Calculated properties

cadmium indate (CdIn2O4) (space group Fd-3m), at the lattice parameters of CdGa2O4
functional: GGA-PBE
conduction-band effective mass: 0.22 mₑ

PdRu (space group P4/mmm)
functional: r²SCAN
mean atomic volume: 14 A^3/atom

V3Co4NiSi4 (space group Pm)
functional: GGA-PBE
density of electronic states g(E) within roughly 0.4 eV on either side of the Fermi level: 0.939 states/eV per atom
degree of spin polarisation around E_F: 4.92 %
largest atomic spin magnetic moment: 0.762 μB

α-GeTe (space group R3m)
functional: PET-OMAD-S (machine-learned potential)
mean atomic volume: 26 A^3/atom
lab value: GeTe (Fm-3m): volume = 27.27 Å³/atom (diffraction)

KH3F4 (space group R-3c), [1-100] axis strained uniaxially by +3%
functional: HSE06@PBE
theoretical band gap E_g: 9.6 eV

LiCuO (space group Cmme)
functional: HSEsol
theoretical band gap E_g: 2.3 eV

gold(III) oxide (Au2O3) (space group Fdd2)
functional: GGA-PBEsol
conduction-band effective mass: 0.92 mₑ

Co5B2P (space group I4/mcm)
functional: GGA-PBE
largest atomic spin magnetic moment: 0.600 μB

NbMoS4 (space group P-6m2)
functional: LDA
softest optical mode frequency at q = 0 (negative if unstable): 36.69 cm-1

Sr2HfTaO6 (space group C2/m)
functional: MACE-MPA-0 (machine-learned potential)
enthalpy of formation: -3.3 eV per atom

Sn2GeSe3 (space group P-3m1), -1.5% biaxial strain in the (10-10) plane
functional: PET-OMAD-S (machine-learned potential)
ΔE vs. the undeformed cell: 2.484 meV atom⁻¹
mean in-plane normal stress in the tension-positive convention: -1.078 GPa

Cu4CoNiSn2 (space group Amm2), [001] axis strained uniaxially by +2.4%
functional: LDA
density of electronic states g(E) within roughly 0.2 eV on either side of the Fermi level: 0.571 states/eV per atom
ΔE vs. the undeformed cell: 3.120 meV atom⁻¹
uniaxial stress σ (positive in tension): 3.137 GPa

TiRu2NbO8 (space group Cmmm)
functional: r²SCAN
a-axis length: 6.585 Å
unit-cell parameter b: 6.598 Å
c-axis length: 6.021 Å
density ρ: 5.978 g/cm^3
mean distance to the closest neighbouring atom: 1.974 Å

InGaAl2O6 (space group R3), -1.2% biaxial strain in the (0001) plane
functional: SCAN
remark: doubtful
hole effective mass (harmonic mean over directions): 1.694 mₑ

PTaO4 (space group Cmmm)
functional: SevenNet-0 (machine-learned potential)
Hill shear modulus: 79.74 GPa
Hill-averaged Young's modulus: 218.4 GPa

MnZn3 (space group P4/mmm)
functional: GGA-PBE
mean atomic volume: 14 A^3/atom
lab value: MnZn3 (Pm-3m): volume = 14.38 Å³/atom (diffraction)

ε-TiH2 (space group I4/mmm), -1% biaxial strain in the (110) plane
functional: PET-OMat-S (machine-learned potential)
remark: without LO-TO splitting
maximum zone-center phonon frequency (no LO-TO splitting): 1329 cm-1

t-zirconia, +1.5% (001) biaxial strain
functional: MACE-MPA-0 (machine-learned potential)
ΔE vs. the undeformed cell: 8.107 meV atom⁻¹
mean in-plane normal stress in the tension-positive convention: 7.241 GPa

Fe5ZnO8 (space group F-43m), uniaxial strain ∥ [110]: +2.4%, transverse dimensions constant
functional: GGA-PBE
mean distance to the closest neighbouring atom: 1.977 Å
shortest Zn–neighbor distance in the first coordination shell: 1.984 Å
longest Zn bond length in the first coordination shell: 1.990 Å

Hf2NbO6 (space group P-3m1), [1-100] axis strained uniaxially by +1.5%
functional: GGA-PBEsol
a-axis length: 3.560 Å
c-axis length: 8.649 Å
density ρ: 9.646 g/cm^3
mean distance to the closest neighbouring atom: 2.155 Å
shortest Nb–neighbor distance in the first coordination shell: 2.147 Å
longest Nb bond length in the first coordination shell: 2.168 Å

zinc aluminate spinel, +3% (001) biaxial strain
functional: revPBE
ΔE vs. the undeformed cell: 12.75 meV atom⁻¹
mean in-plane normal stress in the tension-positive convention: 6.605 GPa

Ca2AsCl (space group P3m1), -1.5% (0001) biaxial strain
functional: GGA-PBEsol
ε_s: 10

calcium titanate (CaTiO3) (space group Amm2)
functional: GGA-PBEsol
remark: without LO-TO splitting
maximum zone-center phonon frequency (no LO-TO splitting): 636 cm-1

InSbSeTe2, sheet
functional: GGA-PBEsol
remark: doubtful
valence band maximum below the vacuum level: 5.4 eV